Computed values

| compound | space group | system | observed | functional | remark | VBM depth below vacuum [eV] |
|---|---|---|---|---|---|---|
| PrGaO3 (praseodymium gallate) | R-3c, no. 167 | (10-14) surface plane | - | r²SCAN | 4f levels left out | 6.55 |
| BeAl2SiN4 | Pc, no. 7 | (010) surface plane | - | r²SCAN | - | 5.75 |
| Ga3AlP4 | I-42m | (102) surface | - | r²SCAN+rVV10 | - | 5.68 |
| GaSiTe3 | P-31m, no. 162 | (0001) surface plane | - | r²SCAN+rVV10 | - | 5.35 |
| PbBi2Te4 | R-3m, no. 166 | (0001) surface plane | - | r²SCAN+rVV10 | - | 5.66 |
| PbPr2Se4 | I-42d, no. 122 | (100) surface plane | - | r²SCAN+rVV10 | 4f levels left out | 5.08 |
| Sn2TeI2 | R-3m | (0001) surface | - | r²SCAN+rVV10 | - | 5.41 |
| RbLaS2 | R-3m, no. 166 | (10-14) surface plane | - | r²SCAN | - | 4.75 |
| BaSr2O3 | P-3m1 | (10-12) surface | - | r²SCAN | - | 3.56 |
| perovskite GdTiO3 | - | (100) surface plane | - | r²SCAN+rVV10 | - | 3.18 |
| LiRhTiO4 | Imma, no. 74 | (110) surface plane | - | r²SCAN | - | 4.89 |
| CsScW2O8 | P-3m1 | (0001) surface | - | r²SCAN | - | 6.60 |
| SiP4O12 | Pbcn, no. 60 | (001) surface plane | - | r²SCAN | - | 9.54 |
| Ca5VO6 | C2/m | (131) surface | - | r²SCAN | - | 1.65 |
| Be(OH)2 (beryllium hydroxide) | P2_12_12_1, no. 19 | (101) surface plane | - | r²SCAN | - | 6.73 |
| rock salt strontium telluride | - | (100) surface plane | - | r²SCAN+rVV10 | - | 4.73 |
| Ta2Ni3S8 | Pbam, no. 55 | (110) surface plane, ISPIN = 1 | - | r²SCAN | - | 5.69 |
| Sc2TiO5 | Cmc2_1, no. 36 | (110) surface plane | - | r²SCAN | - | 6.41 |
| Sc2Se3 | Pnma | (121) surface | - | r²SCAN+rVV10 | - | 5.92 |
| perovskite lanthanum scandate | - | (100) surface plane | - | r²SCAN | - | 5.81 |
| AgZnGaS3 | Cm, no. 8 | (010) surface plane | - | r²SCAN | - | 6.11 |
| CdInSbTe | Pca2_1, no. 29 | (010) surface plane | - | r²SCAN+rVV10 | - | 5.08 |
| alpha-SnSe | Pnma | (100) surface | ionisation energy = 4.92 eV (orthorhombic (GeS-type, Pnma), (100) face, XPS secondary cut-off) | r²SCAN+rVV10 | - | 4.70 |
| CaCu2O4 | I41/a | (211) surface | - | r²SCAN+U | - | 5.74 |